With HSE06, we obtain for LaTlO$_{3}$ [P6$_{3}$/mmc, #194] (on the lattice of LaInO3) a theoretical min. direct gap of 3.069 eV. Calculations on NbRhSi [F-43m, #216] (on the lattice of NbRhGe) with PBEsol yield a theoretical min. direct gap of 0.799 eV. With SCAN, we obtain for Ag$_{2}$InGaS$_{4}$ [I-4, #82] a theoretical min. direct gap of 1.066 eV. With r²SCAN+rVV10, we obtain for MgNbIrZn [F-43m, #216] a theoretical min. direct gap of 0.787 eV. With HSE06+D3(BJ), we obtain for SrCaBi$_{4}$O$_{8}$ [Cm, #8] (+2.4% biaxial strain in the (100) plane, other dimensions held) a theoretical min. direct gap of 3.883 eV. Calculations on Ca$_{3}$S$_{2}$Se [Immm, #71] with r²SCAN0 yield a theoretical min. direct gap of 4.763 eV. Calculations on platinum monosulfide [P4$_{2}$/mmc, #131] with HSE06 yield a theoretical min. direct gap of 1.818 eV. Measurements on it find a band gap of 0.64 eV (thermal gap). Calculations on Pd$_{2}$Se$_{2}$IBr$_{3}$ [Pm, #6] with HISS+SOC yield a theoretical min. direct gap of 0.853 eV. Calculations on Cu$_{2}$InScO$_{4}$ [C2/m, #12] (on the lattice of Cu2InAlO4) with LC-ωPBE+SOC yield a theoretical min. direct gap of 8.596 eV. Calculations on RbScO$_{2}$ [I-42d, #122] with GW (G₀W₀@HSE06) yield a theoretical min. direct gap of 5.712 eV. Calculations on Ba$_{2}$CdSe$_{2}$F$_{2}$ [P-4m2, #115] with HSE06 yield a theoretical min. direct gap of 2.895 eV. Calculations on lanthanum scandate [R-3, #148] (on the lattice of LaYO3) with HSE06 yield a theoretical min. direct gap of 5.538 eV. In the lab, unstrained LaScO3 (Pnma) shows a band gap of 6.0 eV (onset of optical conductivity). With HSE06, we obtain for RbCdP [P-6m2, #187] (on the lattice of CsCdP) a theoretical min. direct gap of 0.642 eV. Calculations on zinc-blende BeS [F-43m] (-1% biaxial strain in the (110) plane) with HSE06 yield a theoretical min. direct gap of 6.719 eV, a ΔE vs. the undeformed cell of 2.071 meV/atom and a mean in-plane normal stress in the tension-positive convention of -2.351 GPa. Calculations on zirconium dioxide [P4$_{2}$/nmc, #137] (+2% uniaxial strain along [001]) with LDA yield a theoretical min. direct gap of 4.120 eV. In experiments on ZrO2 (tetragonal, P42/nmc), the smallest direct gap is 5.87 eV (film, nanostructure, 5 nm layers in Al2O3 nanolaminate, Al2O3 absorption subtracted, optical transmission and reflection). With r²SCANh, we obtain for γ-indium monoselenide (-1.2% biaxial strain in the (0001) plane) a theoretical min. direct gap of 1.500 eV. Experiment gives unstrained InSe (rhombohedral, R3m) a smallest direct gap of 1.35 eV.